1. tellurium (Pm-3m, #221): r2SCAN volume 32 Å³ per atom; vs experimental value: Te (P3121): volume 33.99 Å³/atom (diffraction)
2. TaVNb<sub>2</sub>O<sub>10</sub> (Cm, #8), under an applied pressure of 2.5 GPa: PBEsol (remark: doubtful) electron effective mass 0.63 electron masses
3. AgP<sub>2</sub>BiSe<sub>6</sub>, isolated sheet, in-plane strain: +1.5%, biaxial: PBE energy relative to the unstrained cell 2.245 meV/atom, mean in-plane stress, positive in tension 0.600 N/m
4. lanthanum scandium oxide (P3m1, #156): mBJ hole mass (harmonic mean over directions) 2.295 m_e